Computed values

KCu3O2 (space group R-3m) by r2SCAN -> volume 16 Å³/atom
BiB2O4Br (space group P-1) by r2SCAN -> volume 15 Å³/atom
NaCoF3 (space group Pnma) by PBE -> volume 12 Å³/atom [expt.: volume = 11.83 Å³/atom (293 K, diffraction)]
Hf6Ti7B16 (space group Imm2) by r2SCAN -> volume 11 Å³/atom